Simulation summary

crystal  symmetry  case  experiment  functional  result
Ag$_{8}$Ni  I4/mmm  biaxial ε$_{∥}$ = +1.5%, (001) plane  -  HSE12  calculated energy band gap 0.00 eV
TaRh$_{5}$  Cmmm  biaxial ε$_{∥}$ = +0.5%, (010) plane  -  GGA-PBEsol  V/N 14.1 Å^3/atom
Sc$_{3}$TeS$_{2}$  P-3m1  at 3 GPa  -  HSE06+D3(BJ)  calculated energy band gap 0.00 eV
Mn$_{5}$HgSe$_{3}$Te$_{3}$  P3m1  -  -  TM  magnetic moment per atom 2.07 μ_B/atom
MgS  P63mc  -  -  r²SCAN  directionally averaged hole effective mass (harmonic mean) 0.795 m₀
Cs2PdF3Br  Amm2  -2.25% biaxial strain in the (001) plane  -  HSE06  V/N 26.8 Å^3/atom
Y2MnZrS6  R3  +1.6% biaxial strain in the (10-10) plane  -  r²SCAN  largest on-site spin moment 4.426 Bohr magnetons; E$_{strained}$ − E$_{unstrained}$ 3.553 meV per atom; direction-averaged in-plane stress σ$_{ip}$ (positive for tension) 1.574 GPa
TiMnIr$_{6}$  P-6m2  -  -  SevenNet-0 (machine-learned potential)  lowest zone-centre optic mode frequency (negative when imaginary) 26.13 1/cm
Ba$_{2}$Zn$_{2}$PBiO  Cm  -  -  sX-LDA  calculated minimum direct band gap 0.446 eV
SrTa$_{4}$O$_{11}$  P6$_{3}$22  +1% axial strain in the [1-100] direction  unstrained SrTa4O11 (P6322): volume = 13.05 Å³/atom (295 K, diffraction)  GGA-PBEsol  V/N 13.1 Å^3/atom
In$_{2}$Ga$_{2}$PAsSb$_{2}$  Amm2  -  -  GGA-PBEsol  calculated energy band gap 0.00 eV
Au$_{3}$AgBi$_{2}$In$_{2}$  Pmmm  -  -  GGA-PBEsol  V/N 21.6 Å^3/atom